Q: What does r2SCAN+D3(BJ) give for monoclinic P4O2S2TeSe (space group Cm, No. 8) (remark: without LO-TO splitting)?
A: The maximum zone-center phonon frequency (no LO-TO splitting) is 786 cm-1.

Task: estimate the r2SCAN+SOC result for orthorhombic Ta-Nb-V-Mn compound Ta2NbV3Mn6 (space group Cmmm, No. 65) ((010) plane strained biaxially by +3%, remaining dimensions unchanged).
Answer: DOS within ~0.4 eV of E_F 0.383 states/eV per atom

Task: estimate the DFT-PBEsol result for cubic Sc-Li-Zn-Al compound ScLiZnAl (space group F-43m, No. 216).
Answer: elastic tensor component C44 67.31 GPa, Drude ħω_p (rms average over x, y and z) 4.563 eV, mean ρ_0 × λ over crystal directions 13.31 10⁻¹⁶ Ω m², Poisson's ratio from the Hill-averaged bulk and shear moduli 0.224, longitudinal acoustic velocity (polycrystalline average) 6.064 km s⁻¹ and polycrystalline transverse sound velocity 3.619 km s⁻¹

Task: estimate the DFT-r2SCAN result for monoclinic ZrHf2O6 (zirconium hafnium oxide) (space group Cm, No. 8) (remark: doubtful).
Answer: electron effective mass m* 2.36 m_e

Task: estimate the r2SCAN+D3(BJ) result for tetradymite-type Bi2Te2Se.
Answer: unit-cell edge length a 4.302 Å, length of lattice vector c 30.83 Å, D_calc 7.582 g/cm³, mean NN distance 3.051 Å, smallest first-neighbour distance of bismuth 3.040 Å and maximum distance from Bi to its first-shell neighbors 3.095 Å
As measured, Bi2Te2Se (R-3m) has a = 4.281, c = 29.922 Å (powder X-ray diffraction) and a density of 8.08 g/cm³ (kawazulite, calculated from X-ray cell).

Task: estimate the DFT-PBEsol result for trigonal LiZrSe2 (lithium zirconium selenide) (space group P-3m1, No. 164) (ε_[0001] = +0.75%, uniaxial) (remark: without LO-TO splitting).
Answer: maximum zone-center phonon frequency (no LO-TO splitting) 322 cm-1

Q: What does PBEsol+SOC give for rock-salt HfN (space group Fm-3m)?
A: The DOS within ~0.2 eV of E_F is 0.294 states/eV per atom and the average v_F is 10.94 10⁵ m/s.

Q: What does DFT-r2SCAN give for orthorhombic Cu2SnS3 (copper tin sulfide) (space group Imm2, No. 44) (under an applied pressure of 6 GPa)?
A: The frequency of the lowest Γ-point optical mode (negative values denote imaginary frequencies) is 58.55 cm-1.

Q: What does DSH give for monoclinic CaSnF6 (calcium tin fluoride) (space group C2/m, No. 12)?
A: The theoretical bandgap energy is 12.96 eV.

Q: What does DFT-r2SCAN give for tetragonal Zr4N3 (zirconium nitride) (space group I4/mmm, No. 139)?
A: The intrinsic resistivity at 300 K is 45.8 μΩ cm.

Task: estimate the DFT-r2SCAN result for monoclinic Sr2CaIn2As4 (strontium calcium indium arsenide) (space group C2/m, No. 12).
Answer: ΔE_f -1.01 eV atom⁻¹

Q: What does r2SCAN+rVV10 give for triclinic MoN2F4 (space group P-1, No. 2)?
A: The total magnetic moment per atom is 0.29 Bohr magnetons per atom.